{"compound": "SrPdTeO6", "space_group": "P312", "method": "DD-r2SCANH with spin-orbit coupling", "excess of the least direct gap over the band gap by DD-r2SCANH [eV]": 0.04}
{"compound": "orthorhombic BaYCuTe3(130)", "space_group": "Cmcm, no. 63", "method": "r2SCAN+rVV10", "surface energy [J/m2]": 0.49}
{"compound": "TaNb2C2", "space_group": "C2/c", "system": "(131) surface", "method": "DFT (r2SCAN)", "work function [eV]": 3.81}
{"compound": "hexagonal Nb4GaC2(10-10)", "space_group": "P63/mmc, no. 194", "method": "DFT (r2SCAN)", "surface energy [J/m2]": 2.39}
{"compound": "Ga2SnBi2", "space_group": "I4/mmm", "method": "r2SCAN+rVV10, with independent particles", "film's extinction coefficient k at 248 nm": 2.77, "film's refractive index n at 248 nm": 0.48}
{"compound": "monoclinic CuZnGaTe3(100)", "space_group": "Cm, no. 8", "method": "DFT (r2SCAN)", "remark": "may be polar", "surface energy [J/m2]": 0.41}
{"compound": "cubic ordered In1.5Ga0.5O3", "space_group": "Ia-3, no. 206", "system": "no spin", "method": "DFT (r2SCAN)", "density [g/cm³]": 6.91, "cohesive energy [eV/atom]": 4.58}
{"compound": "CuCrO2", "space_group": "P63/mmc", "method": "r2SCAN+U", "remark": "without scattering by spins", "lattice thermal conductivity along a at 300 K by the Boltzmann equation in r2SCAN+U [W/(m K)]": 64.87, "lattice thermal conductivity along b at 300 K by the Boltzmann equation in r2SCAN+U [W/(m K)]": 64.87, "lattice thermal conductivity along c at 300 K by the Boltzmann equation in r2SCAN+U [W/(m K)]": 79.21, "lattice thermal conductivity in its best direction at 300 K by the Boltzmann equation in r2SCAN+U [W/(m K)]": 79.21, "mean lattice thermal conductivity with one isotope of each element at 300 K by the Boltzmann equation in r2SCAN+U [W/(m K)]": 71.80, "experimental value": "CuCrO2 (R-3m): thermal conductivity 5.5 W/(m K) (polycrystal, 300 K)"}
{"compound": "orthorhombic CaBeSe2", "space_group": "Fdd2, no. 43", "method": "DFT (r2SCAN)", "bulk modulus [GPa]": 53}
{"compound": "orthorhombic gold(III) sulfide (Au2S3)", "space_group": "Fdd2, no. 43", "system": "start: r²SCAN", "method": "G₀W₀@r2SCAN", "least direct gap by G0W0 from r2SCAN [eV]": 2.21, "excess of the least direct gap over the band gap by G0W0 from r2SCAN [eV]": 0.17}
{"compound": "rhombohedral AgTaWO6", "space_group": "R3, no. 146", "method": "hybrid DFT (HSE06)", "calculated least direct gap [eV]": 3.38, "calculated band gap with spin-orbit coupling [eV]": 3.18, "density [g/cm³]": 8.11, "energy above competing phases [meV/atom]": 38}
{"compound": "L12 TiZn3(211)", "method": "DFT (r2SCAN)", "work function [eV]": 3.98}